DFT results

We ran r2SCAN on ordered ZnSe$_{0.8}$S$_{0.2}$ (I$\bar{4}$m2) and found that its calculated minimum vertical gap between the valence and conduction bands is 1.97 eV. Measurements on ZnSe0.8S0.2 (P63mc) find a band gap of 2.84 eV (nanostructure, UV-vis absorption edge).